Computed values

Q: What does r²SCAN+rVV10 give for trigonal Te in P3121?
A: The volume is 34.2 Å³/atom.
As measured, it has a volume of 33.77 Å³/atom (diffraction).